DFT results

Crystal  Space group  Case  measured  Method  Remark  Result
Pb5STe4  I4/mmm  -1.5% uniaxial strain along [100]  -  DFT (PBE)  -  energy difference ΔE with respect to the unstrained lattice 1.149 meV/atom; σ (uniaxial, tension positive) -0.717 GPa
maricite NaMnPO4  Pnma  -1.5% biaxial strain in the (100) plane, other dimensions held  -  r2SCAN meta-GGA  not the ground state  nearest-neighbor distance averaged over all atoms 1.726 Å; minimum first-shell coordination distance d_min of P 1.525 Å; d_max from P to its first coordination shell 1.554 Å
Pt3SeS5  P3m1  -1.5% isotropic strain within the (0001) plane  -  rev-vdW-DF2  -  average volume per atom 19 A^3/atom
pyrite-type RuS2  Pa-3  -1.5% biaxial strain in the (001) plane  unstrained RuS2 (Pa-3): volume 14.72 Å³/atom (diffraction)  r2SCAN meta-GGA  -  average volume per atom 14 A^3/atom
TaScO4  Pnc2  ε_[001] = +0.8%, uniaxial  -  MACE-MPA-0 (machine-learned potential)  -  average volume per atom 12 A^3/atom
MnSb  P63/mmc  -  saturation moment per atom 1.75 μB (0 K)  revTPSS  -  magnetization M 1.6 μB per atom
NbAs  I41md  -  density 7.93 g/cm³ (tetragonal), a = 3.452, c = 11.68 Å (NbAs type)  DFT (PBE)  -  calculated density 7.862 g/cm³; nearest-neighbor distance averaged over all atoms 2.631 Å; lattice parameter a 3.474 Å; lattice constant c 11.75 Å; average As-site bond length (6 nearest neighbors) 2.636 Å
LaLuAl2O6  R32  +2.4% biaxial strain in the (0001) plane, other dimensions held  -  DFT (PBEsol)  -  average in-plane normal stress (+ tensile, − compressive) 11.46 GPa
Al4IrPt3  R3  -  -  DFT (PBE)  doubtful: it includes the strain energy of another functional's geometry  E_f -0.9 eV per atom
Mn6IrPd  P-6m2  -  -  DFT (PBE)  doubtful  average volume per atom 12 A^3/atom
TiZrN2  P-6m2  -  -  DFT (PBEsol)  -  magnetization M 0.1 μB per atom
MoIrO5  Amm2  (001) biaxial strain, ε∥ = +1.6%, ε⊥ = 0  -  DFT (PBEsol)  -  energy difference ΔE with respect to the unstrained lattice 11.21 meV/atom; average in-plane normal stress (+ tensile, − compressive) 8.746 GPa
CuRuTaTi  F-43m  -  -  optB88-vdW  -  density of states within about 0.2 eV of the Fermi energy 0.816 states/eV per atom; average vF 2.635 10⁵ m/s
MoZrN2  P-3m1  -  -  SevenNet-l3i5 (machine-learned potential)  -  elastic constant C44 111.5 GPa
SnSiO4  C2221  -  -  mBJ  -  me* 0.82 m₀
Co3SeSn2S  R3m  -  -  DFT-LDA  doubtful: it includes the strain energy of another functional's geometry  E_f -0.3 eV per atom
ordered Ba0.5Ca0.5TiO3  P4/mmm  ε_[110] = -0.5%, uniaxial  -  r2SCAN meta-GGA  -  me* 0.62 m₀
CoMgO2  P3m1  -  -  rigid-ion Morse (force field)  not the ground state  bulk modulus B 117 GPa
AlYO3  R-3c  -  -  DFT (PBE)  -  calculated smallest valence-to-conduction band gap at the same k-point 5.160 eV
TaTiPb2O6  Pmm2  P = 1.5 GPa  -  DFT (PBE)  -  lattice parameter a 4.023 Å; b lattice parameter 8.067 Å; lattice constant c 4.022 Å; calculated density 9.404 g/cm³; nearest-neighbor distance averaged over all atoms 2.146 Å; average Ti-site bond length (5 nearest neighbors) 2.014 Å
In2TeS  Fmmm  +1% biaxial strain in the (001) plane  -  MACE-MPA-0 (machine-learned potential)  -  average volume per atom 32 A^3/atom
Ir2PtCuAl4  Pm  +1% uniaxial strain along [100]  -  DFT (PBE)  -  lattice parameter a 5.432 Å; b lattice parameter 2.900 Å; lattice constant c 7.686 Å; calculated density 10.81 g/cm³; nearest-neighbor distance averaged over all atoms 2.582 Å; minimum first-shell coordination distance d_min of Cu 2.631 Å
SnSe2  -  sheet, uniaxially strained in-plane by +2.4%, normal to a shortest lattice vector, remaining dimensions unchanged  -  PET-OMat-S (machine-learned potential)  without LO-TO splitting  maximum zone-center phonon frequency (no LO-TO splitting) 245 cm^-1
ordered InGa0.5Al0.5O3  R3  -  -  MACE-MPA-0 (machine-learned potential)  -  elastic constant C44 72.92 GPa; Poisson's ratio νH in the Hill approximation 0.291; polycrystalline longitudinal sound velocity 6.583 km s⁻¹; polycrystalline transverse sound velocity 3.571 km s⁻¹; Debye temperature (elastic) 533.5 K
Mo  P63/mmc  -  Mo (Im-3m): volume 15.59 Å³/atom (diffraction)  DFT (PBEsol)  -  average volume per atom 16 A^3/atom
In  Pm-3m  -  In (I4/mmm): volume 25.49 Å³/atom (diffraction)  DFT (PBEsol)  -  average volume per atom 27 A^3/atom
WMoSe4  -  sheet, -1.6% biaxial strain in its plane  -  r2SCAN meta-GGA  -  electron affinity (EA) 3.7 eV
Hf2ZrSiO8  I-4m2  -0.75% biaxial strain in the (001) plane  -  DFT (PBEsol)  -  average volume per atom 12 A^3/atom
ordered KTa0.5Nb0.5O3  P4/mmm  -  KTa0.5Nb0.5O3 (alloy): band gap 3.6 eV  HSE06@PBE  -  calculated band gap 3.5 eV
Hf2Nb4C3  C2/m  -  -  PET-OMAD-S (machine-learned potential)  -  E_f -0.6 eV per atom
Bi2NiTe4  -  sheet  -  DFT (PBEsol)  -  WF 4.3 eV
BiLi3  P63/mmc  -2.4% [0001] uniaxial strain, lateral dimensions fixed  -  DFT (PBE)  doubtful  static dielectric constant ε0 14